rhombohedral RuLa2LiO6 in R-3 / r2SCAN / crystal density: 6.63 g cm⁻³ / E_hull (compound itself excluded from the hull): 9 meV/atom / energy of cohesion: 5.98 eV atom⁻¹
cubic RuFeSb in F-43m / r2SCAN+rVV10 / V/N: 17.9 Å3/atom
H4P2O3Cl2 in P1 / r2SCAN+D3 / magnetization M: 0.00 Bohr magnetons per atom
hexagonal Co5Sc in P6/mmm / PBE / crystal density: 7.22 g cm⁻³ / E_hull (compound itself excluded from the hull): 69 meV/atom / energy of cohesion: 4.98 eV atom⁻¹ / density of states at the Fermi level: 1.54 per eV per atom
Gd2MoO6 in Ccce / r2SCAN+rVV10 / V/N: 13.2 Å3/atom
Fe2NiPd in I4/mmm / r2SCAN / V/N: 12.5 Å3/atom
monoclinic EuBaSi2O6 in P2_1 / r2SCAN / enthalpy of formation: -3.19 eV atom⁻¹
Ba2SrTeO6 in Fm-3m / HSE06 / V/N: 15.8 Å3/atom
trigonal EuCa2P2 in P-3m1 / r2SCAN / enthalpy of formation: -1.33 eV atom⁻¹
RbSb in Cmmm / r2SCAN+rVV10 / V/N: 40.2 Å3/atom [experiment: RbSb (P21/c): volume = 41.24 Å³/atom (293 K, diffraction)]
monoclinic Co2MgSrO6 in C2/c / r2SCAN+U / magnetization M: 0.00 Bohr magnetons per atom
cubic Ti3Zn2O8 in P4_332 / r2SCANh / enthalpy of formation: -2.86 eV atom⁻¹
triclinic S4F5N3 in P1 / r2SCAN+D4 / calculated smallest direct gap: 2.58 eV
orthorhombic MnKCl3 in Pnma / r2SCAN / V/N: 24.4 Å3/atom
triclinic (C3H3N3)2(I2) in P-1 / HSE06 / calculated smallest direct gap: 3.72 eV
tetragonal ZnAs2 in I4_122 / r2SCAN+rVV10 / V/N: 21.1 Å3/atom [experiment: ZnAs2 (P21/c): volume = 23.29 Å³/atom (diffraction)]
trigonal TcLi2I6 in P-31m / r2SCAN+rVV10 / crystal density: 5.19 g cm⁻³ / E_hull (compound itself excluded from the hull): 91 meV/atom / energy of cohesion: 2.72 eV atom⁻¹
rhombohedral W2Cs3Br9 in R3m / r2SCAN+rVV10 / crystal density: 5.44 g cm⁻³ / E_hull (compound itself excluded from the hull): 22 meV/atom / energy of cohesion: 3.56 eV atom⁻¹
CsPbH3 in Pm-3m / HSE06 / calculated electronic band gap: 0.09 eV
BeCO3 in R-3c / HSE06 / V/N: 7.1 Å3/atom
L12 Pb3La in Pm-3m / BEEF-vdW / V/N: 31.7 Å3/atom [experiment: volume = 30.16 Å³/atom (diffraction)]
AlHSe in C2/c / r2SCAN+rVV10 / magnetization M: 0.00 Bohr magnetons per atom
MgCd2TeS2 in I-4m2 / r2SCAN / magnetization M: 0.00 Bohr magnetons per atom
cubic TlKPo in F-43m / PBE / crystal density: 5.33 g cm⁻³ / energy of cohesion: 2.30 eV atom⁻¹
monoclinic SiAsH6I in Cm / r2SCAN+D4 / crystal density: 2.30 g cm⁻³
rhombohedral Ir2EuP in R-3m / r2SCAN / largest atomic magnetic moment: 6.74 Bohr magnetons / net magnetization: 0.00 T / abs((N_↑ − N_↓)/(N_↑ + N_↓)) at E_F: 0.0 % / energy change from FM to the most stable non-FM ordering: -1 meV per magnetic atom
cubic FeMnKF6 in F-43m / r2SCAN+rVV10 / crystal density: 3.42 g cm⁻³ / E_hull (compound itself excluded from the hull): -11 meV/atom / energy of cohesion: 4.51 eV atom⁻¹
tetragonal RuMnO4 in I4_1/a, element: Ru / PBEsol+U+V / mean Hubbard parameter U from linear-response calculations: 5.86 eV / average metal–ligand intersite Hubbard V from linear response: 1.50 eV / d-orbital contribution to the valence band maximum from PBEsol+U+V: 17 %
orthorhombic MnO in Pbca / r2SCAN+U / enthalpy of formation: -1.93 eV atom⁻¹ [experiment: MnO (manganosite, Fm-3m): formation enthalpy = -92 kcal/mol (298 K)]
Na3TaTe4 in P-43m / r2SCAN / magnetization M: 0.00 Bohr magnetons per atom
ScSe in P63/mmc / r2SCAN / modulus of rigidity: 52 GPa / elastic modulus: 131 GPa
tetragonal Be2Ni4VTi in P4/mmm / r2SCAN / enthalpy of formation: -0.37 eV atom⁻¹